Cd₃AsCl₃ (#6)
functional: r²SCAN+D4
volume: 29.7 Å³ per atom
measured: Cd3AsCl3 (Pnma): volume = 26.93 Å³/atom (diffraction)

CuV2O6 (P-1), +2% uniaxial strain along [001]
functional: PBEsol
volume: 12.9 Å³ per atom

Sc₂SiSe (#166), -1.5% [11-20] uniaxial strain
functional: SevenNet-0 (machine-learned potential)
volume: 20.7 Å³ per atom

Zr₂AgNi₃In₂ (#115), -3% [001] uniaxial strain
functional: r2SCAN
volume: 16.3 Å³ per atom

In₂Al₂PSb₃ (#115)
functional: r²SCANh
volume: 29.6 Å³ per atom

Mg2Cd5Te7 (R3m), +0.75% biaxial strain in the (0001) plane
functional: PBEsol
volume: 34.3 Å³ per atom

CoPdNi (#44), under biaxial strain of -1.6% in the (001) plane
functional: EAM (force field)
volume: 12.3 Å³ per atom

C₁₀H₁₂Sb₂O₄ (#2)
functional: r²SCAN+D3(BJ)-ATM
volume: 11.9 Å³ per atom

Li₂ZnTi₃O₈ (#198), under biaxial strain of -0.8% in the (001) plane
functional: PBEsol
volume: 10.2 Å³ per atom

MgBeSi2As4 (I-4)
functional: LDA
volume: 20.7 Å³ per atom

SnNS₃ (#148), -1.2% [11-20] uniaxial strain
functional: r²SCAN+rVV10
volume: 20.0 Å³ per atom

Na₂ScH₅ (#123)
functional: HSE06
volume: 16.1 Å³ per atom

Mg₂NiAl (#194), +1.5% [1-100] uniaxial strain
functional: r2SCAN
volume: 16.7 Å³ per atom

ScPt₅In₂ (#139)
functional: PBEsol
volume: 16.4 Å³ per atom

C₁₆H₁₀ZnN₄O₂ (#2)
functional: PET-OMAD-S+D3(BJ) (machine-learned potential)
remark: doubtful: it relaxed to a cell whose proportions differ from the given one's by over 8%
volume: 9.5 Å³ per atom

ZnLa₂MnO₆ (#148)
functional: MACE-MPA-0+D3(BJ) (machine-learned potential)
volume: 12.0 Å³ per atom